Computed values

AgInSe2 (R-3m) by DFT (PBEsol) => cell volume per atom 21.7 Å^3/atom; vs experiment: AgInSe2 (I-42d): volume = 27.00 Å³/atom (diffraction)
BaCuCrAs2 (I-4m2), spins up-up-down by hybrid DFT (HSE06) => calculated E$_{gap}$ 0.00 eV
PbInZn$_4$Hf$_6$ (I4/mmm), (001) in-plane biaxial strain of +3% by HSEsol => calculated E$_{gap}$ 0.00 eV
monoclinic Pb₂CuWO₆ (C2/m, monoclinic) by OFR2 => largest local spin magnetic moment μ$_{spin}$ 0.633 μ_B
GaNbO4 (C2/m), +3% biaxial strain in the (001) plane by DFT (r2SCAN) => cell volume per atom 13.0 Å^3/atom; vs experiment: unstrained GaNbO4 (C2): volume = 12.59 Å³/atom (diffraction)
SnMgCl$_6$ (P312) by hybrid DFT (HSE06) => formation energy from the elements -1.26 eV atom⁻¹
Sc$_2$GeO$_4$ (Fd$\bar{3}$m) by DFT (r2SCAN) => calculated E$_{gap}$ 2.32 eV
YbNaCs$_2$I$_6$ (Fm$\bar{3}$m) by mBEEF => cell volume per atom 46.3 Å^3/atom
VNb2Cr2N5 (Imm2) by DFT (PBEsol) => formation energy from the elements -0.90 eV atom⁻¹
GaAgSeTe (R3m) by rVV10 => mass density 5.706 g/cm3, ⟨d$_{NN}$⟩ 2.620 Å, unit-cell edge length a 4.075 Å, c 46.64 Å, avg. NN distance at the Ag site (4 neighbors) 2.689 Å
Cu2SnSeTe2 (Cmc21) by DFT (r2SCAN) => formation energy from the elements -0.21 eV atom⁻¹
Ga$_2$Ir$_3$Ta (P4/mmm), P = 5 GPa by DFT (r2SCAN) => cell volume per atom 14.2 Å^3/atom